Computed values

C2Hf3O in No. 164 by hybrid DFT (HSE06) -> volume 12.4 Å³ per atom
V2Mn in I4/mmm, -1.5% biaxial strain in the (110) plane, other dimensions held by HISS -> density of states within about 0.2 eV of the Fermi level 0.340 states/eV per atom, mean Fermi velocity 5.934 10⁵ m/s, energy relative to the unstrained cell 10.25 meV/atom, mean in-plane stress, positive in tension -9.607 GPa
MgV2Ga4 in I4/mmm by hybrid DFT (HSE06) -> energy of formation -0.24 eV per atom
BaKO6Ta2 in No. 225 by hybrid DFT (HSE06) -> lowest optical phonon at the zone centre (negative if imaginary) 130.7 cm⁻¹
MgSnTi2 in No. 123 by DFT (r2SCAN) -> bulk modulus 97 GPa
FeGaLa6O2 in No. 225 by DFT (r2SCAN) (remark: not the ground state) -> energy of formation -1.25 eV per atom
La2SbTe in R-3m by SevenNet-l3i5 (machine-learned potential) -> shear modulus (Hill average) 20.68 GPa, Young's modulus (Hill average) 54.52 GPa, elastic constant C11 77.28 GPa, elastic constant C12 29.92 GPa, elastic constant C13 43.21 GPa, elastic constant C33 62.73 GPa
CaZn2In in Fm-3m by hybrid DFT (HSE06) -> calculated band gap 0.00 eV
InGa2P3 in I-4m2, at 8 GPa by DFT-LDA -> volume 19.9 Å³ per atom
ordered RbIn2I0.5Cl0.5Br2 in No. 65 by DFT (r2SCAN) (remark: doubtful: the cell and its end members may not have kept one structure) -> energy of mixing from RbIn2ClBr2 and RbIn2IBr2 in the I4/mmm structure 7.762 meV/atom
NbPd6Sb in No. 123 by LDA (VWN) -> density of states within about 0.2 eV of the Fermi level 0.643 states/eV per atom
Ba2LaO6Ru in No. 148 by PET-OMat-S+D3(BJ) (machine-learned potential) (remark: not the ground state) -> volume 15.8 Å³ per atom [experiment: Ba2LaO6Ru (P-1): volume 15.59 Å³/atom (diffraction)]
TiWRuC in P-6m2 by hybrid DFT (HSE06) -> density of states within about 0.2 eV of the Fermi level 0.384 states/eV per atom
ScInAlN3 in P3m1, +1% biaxial strain in the (0001) plane by DFT (r2SCAN) -> volume 11.0 Å³ per atom
AlLa2Rh3 in No. 166 by DFT (PBEsol) -> bulk modulus 125 GPa
ordered Zn0.25Cd0.75S0.25Se0.25Te0.5 in No. 8 by hybrid DFT (HSE06) -> mean distance from Cd to its 4 nearest neighbours 2.724 Å, mean distance from Zn to its 4 nearest neighbours 2.550 Å